crystal & symmetry & system & measured & method & result \\
\hline
spinel magnesium chromite & - & - & volume 10.32 Å³/atom (293 K, diffraction) & DFT (PBE) & volume 10.6 Å³/atom \\
chalcopyrite CdGeAs2 & I-42d & - & C33 83.4 GPa (chalcopyrite, single crystal, 290 K, ultrasonic wave velocity), C44 43.2 GPa (single crystal), C66 40.8 GPa (chalcopyrite, single crystal, 290 K, ultrasonic wave velocity) & BLYP & elastic constant C33 62.0 GPa; elastic constant C44 33.5 GPa; elastic constant C66 31.5 GPa \\
chalcopyrite zinc germanium diarsenide & - & single point on the r2SCAN geometry & band gap 1.15 eV & PBE0 & computed least direct gap 1.61 eV \\
OsO2 & P42/mnm & - & - & DFT (PBEsol) & net moment 0.00 μB/atom \\
monoclinic hexaindium heptasulfide (In6S7) & P2_1/m, no. 11 & - & a = 9.088 Å (on the paper's own axes) & LAK & lattice constant a 9.347 Å; lattice constant b 3.970 Å; lattice constant c 17.825 Å; cell angle β 102.27 degrees \\
akimotoite (MgSiO3) & R-3 & - & MgSiO3 (enstatite, Pbca): band gap 8.8 eV (300 K, normal-incidence specular reflectance) & r2SCAN0 & computed band gap 9.76 eV \\
red bronze Mo3KO9 & - & - & - & vdW-DF2 & spin moment of Mo 0.00 μB \\
cubic potassium mercuricyanide (K2Hg(CN)4) & Fd-3m, no. 227 & - & volume 23.61 Å³/atom (diffraction) & HSE06+D3 & volume 23.4 Å³/atom \\